DFT results

| crystal | space group | case | experiment | method | remark | calculated VBM–CBM gap [eV] |
|---|---|---|---|---|---|---|
| tetragonal MgCdGe₂As₄ | #82 | - | - | an optimally tuned hybrid with spin-orbit coupling | - | 1.1 |
| monoclinic ordered Cd₀.₀₆₂₅Zn₀.₉₃₇₅O | #8 | - | - | r2SCANh | - | 2.0 |
| CdCN2 | R-3m | - | - | HSE06+D3 | - | 3.7 |
| NbSiO4 | I41/amd | - | - | HSE06 | - | 2.2 |
| rhombohedral Sn₂SeBr₂ | #166 | - | - | evGW0 | - | 1.6 |
| triclinic PbMg₃Cd₈Te₁₂ | #1 | - | - | HSEsol | - | 1.3 |
| orthorhombic ZnMoTeO₆ | #18 | - | - | DD-RSH-CAM with spin-orbit coupling | - | 5.1 |
| monoclinic LiZnGaSe₃ | #8 | - | - | G0W0 with spin-orbit coupling | - | 2.9 |
| monoclinic Sb₂(SeO₃)₃ | #14 | - | - | HSE06 | - | 4.5 |
| monoclinic Tl₄SiS₄ | #9 | - | Tl4SiS4 (phase not stated): band gap 2.2 eV | HSE06 | - | 2.5 |
| triclinic iron pyroborate (Fe₂B₂O₅) | #2 | - | band gap 3.6 eV (absorption edge from diffuse reflectance) | HSE06 | - | 3.5 |
| orthorhombic NaAlP₂S₆ | #43 | - | - | an optimally tuned hybrid | - | 4.6 |
| CuGa(SO4)2 | C2/m | - | - | HSE06 | - | 4.1 |
| monoclinic Mg₂CdSe₃ | #9 | - | - | PBE0 | - | 3.5 |
| triclinic AgZn₂O(BO₃) | #1 | - | - | r2SCAN+rVV10 | - | 1.7 |
| Y4N2Te2S | C2/m | - | - | HSE06 | - | 1.6 |
| schafarzikite-type MgSb₂O₄ | - | - | - | HSE06 | - | 3.4 |
| monoclinic ReB₂₆N₂₇ | #8 | - | - | HSE06 | - | 1.8 |
| tetragonal Ag₈BiCd₁₆Al₇S₃₂ | #121 | - | - | r2SCANh | - | 2.0 |
| Mg4TeSe2S | P-4m2 | - | - | r2SCAN | - | 2.6 |
| Hg8Cd7RhO16 | C2/m | - | - | HSE06 | - | 0.0 |
| Y₃Ga₅O₁₂ garnet | - | start: r²SCAN | optical gap 5.93 eV (8 K, host exciton peak) | GW (G0W0 from r2SCAN) | - | 6.0 |
| tetragonal Sm₂Ru₅Ga₉ | #139 | - | - | r2SCAN | 4f levels left out | 0.0 |
| monoclinic Ag₂CdSiTe₂S₂ | #5 | - | - | HSE06 | - | 1.6 |
| monoclinic CsPr(CO₃)₂ | #15 | - | - | HSE06 | 4f levels left out | 6.0 |
| tetragonal Ba₃SrTi₄O₁₂ | #107 | - | - | HSE06 | - | 3.3 |
| tetragonal Ba₂₄OsV₇O₄₀ | #119 | - | - | r2SCAN+U | - | 0.4 |
| antifluorite dimagnesium carbide | - | - | - | DD-RSH-CAM | - | 1.6 |
| tetragonal Cu₂BeGeS₄ | #121 | - | - | DD-r2SCANH with spin-orbit coupling | - | 1.5 |
| SrZrGe2O7 | C2 | - | - | r2SCAN+rVV10 | - | 4.6 |
| rhombohedral Li₄CdO₃ | #166 | start: r²SCAN | - | GW (G0W0 from r2SCAN) | - | 4.8 |
| Ca2Rh3Sb | R-3m | - | - | r2SCAN | - | 0.0 |